DFT results

Compound  Symmetry  Case  Method  Result  expt.
Cu4S3  I41/amd  -  DFT-r2SCAN  heat of formation -0.1 eV per atom  -
Sb2Ga3As5  Imm2  -  SG4  hole effective mass (harmonic mean over directions) 0.257 m₀  -
SrCaIrPtSn4  Amm2  +1% biaxial strain in the (001) plane  PET-OMat-S (machine-learned potential)  atomic volume 25 Å3/atom  -
stannite-type Cu2HgGeS4  -  -3% biaxial strain in the (110) plane  DFT-HSE06  calculated Eg^dir 1.111 eV; strain-induced change in total energy 15.40 meV atom⁻¹; average of the two in-plane principal stresses (tension taken as positive) -4.159 GPa  unstrained Cu2HgGeS4 (high-temperature orthorhombic, Pmn21): band gap = 1.6 eV
KTaO3  Pm-3m  started as P4mm  optB88-vdW  energy relative to the Pm-3m phase -0.08 meV atom⁻¹; Poisson's ratio (Voigt–Reuss–Hill average) 0.230; polycrystalline P-wave velocity 7.304 km s⁻¹; vt (polycrystal) 4.327 km s⁻¹; elastic Debye temperature θD 607.7 K  Poisson's ratio = 0.27, Debye temperature = 594 K (cubic perovskite, from elastic constants)
Hf6NO  R-3  at 6 GPa  DFT-HSE06  atomic volume 17 Å3/atom  -
MgZr3N4  I4/mmm  -  DFT-r2SCAN  atomic volume 12 Å3/atom  -
C10H4N4S4  P21/c  -  PET-MAD-S 1.6+D3(BJ) (machine-learned potential)  atomic volume 13 Å3/atom  volume = 13.06 Å³/atom (291 K, diffraction)